{"formula": "magnesium mercury zinc sulfide Mg2HgZnS4", "sg": "Cm, #8", "xc": "PBEsol", "mean atomic volume [Å³ per atom]": 22.3}
{"formula": "Ti3Hf3C4", "sg": "P3m1", "xc": "PBEsol", "mean atomic volume [Å³ per atom]": 13.6}
{"formula": "Pb4Cu4TeSSe4", "sg": "P-1", "xc": "PBEsol", "mean atomic volume [Å³ per atom]": 22.6}
{"formula": "Zn3Be2Se3Te2", "sg": "Cm, #8", "xc": "PBEsol", "mean atomic volume [Å³ per atom]": 22.1}
{"formula": "Ca2AgPd3Al4", "sg": "P-4m2", "xc": "r2SCAN", "mean atomic volume [Å³ per atom]": 19.3}
{"formula": "Ca2MnO3", "sg": "Immm", "xc": "r2SCAN", "mean atomic volume [Å³ per atom]": 12.8}
{"formula": "copper aluminum diselenide (CuAlSe2)", "sg": "P6_3/mmc, #194", "xc": "LDA", "mean atomic volume [Å³ per atom]": 21.1, "measured": "CuAlSe2 (I-42d): volume = 21.54 Å³/atom (diffraction)"}
{"formula": "Hf-Ag-In compound Hf4AgIn3", "sg": "I4/mmm, #139", "case": "+2% (100) biaxial strain", "xc": "PET-OMat-S (machine-learned potential)", "mean atomic volume [Å³ per atom]": 21.4}
{"formula": "B1 zinc sulfide", "case": "initially in the B1 phase", "xc": "PBEsol", "mean atomic volume [Å³ per atom]": 15.8, "measured": "ZnS (P63mc): volume = 19.81 Å³/atom (diffraction)"}
{"formula": "CdSbO2F", "sg": "P2_1/m, #11", "xc": "SevenNet-l3i5+D3(BJ) (machine-learned potential)", "mean atomic volume [Å³ per atom]": 15.6}
{"formula": "tantalum cobalt silicide TaCo3Si5", "sg": "I-4m2, #119", "xc": "r2SCAN", "mean atomic volume [Å³ per atom]": 13.4}
{"formula": "copper tantalum vanadium oxide CuTaVO6", "sg": "P-1, #2", "case": "ordering with P-1 symmetry, 33% of pairs unlike", "xc": "PET-OMat-S (machine-learned potential)", "remark": "not the ground state", "mean atomic volume [Å³ per atom]": 12.2}
{"formula": "Fe-Ni-Al compound Fe4NiAl2", "sg": "R-3m, #166", "case": "2 GPa", "xc": "CHGNet 0.3.0 (machine-learned potential)", "mean atomic volume [Å³ per atom]": 11.6}
{"formula": "In2TeSe", "sg": "P-3m1, #164", "xc": "LDA", "mean atomic volume [Å³ per atom]": 30.9}
{"formula": "Re2S2SeTe", "sg": "Pm, #6", "xc": "rVV10", "mean atomic volume [Å³ per atom]": 21.2}
{"formula": "U-Mo compound U2Mo", "sg": "I4/mmm, #139", "xc": "PBEsol", "mean atomic volume [Å³ per atom]": 18.2}
{"formula": "TiFe2Si", "sg": "Fm-3m", "xc": "PET-OMat-S (machine-learned potential)", "mean atomic volume [Å³ per atom]": 11.5}
{"formula": "nickel zirconium tin oxide Ni2ZrSnO6", "sg": "R3, #146", "case": "non-spin-polarized", "xc": "r2SCAN", "mean atomic volume [Å³ per atom]": 11.0}
{"formula": "CuNiLaNaAs2", "sg": "P-6m2, #187", "case": "+1.6% (0001) biaxial strain", "xc": "PET-OMat-S (machine-learned potential)", "mean atomic volume [Å³ per atom]": 20.9}
{"formula": "C15 Os2La", "xc": "MACE-MPA-0 (machine-learned potential)", "mean atomic volume [Å³ per atom]": 19.4, "measured": "volume = 19.29 Å³/atom (diffraction)"}
{"formula": "SnGe4SiN8", "sg": "I-4, #82", "xc": "PBEsol", "mean atomic volume [Å³ per atom]": 11.6}
{"formula": "HfMo2TiO8", "sg": "P2/m", "xc": "PBEsol", "mean atomic volume [Å³ per atom]": 11.3}
{"formula": "Ni2Ti4Si3Ge", "sg": "Amm2, #38", "xc": "HSEsol", "mean atomic volume [Å³ per atom]": 13.6}
{"formula": "magnesium beryllium mercury telluride MgBeHg2Te4", "sg": "P3m1, #156", "xc": "PBEsol", "mean atomic volume [Å³ per atom]": 31.2}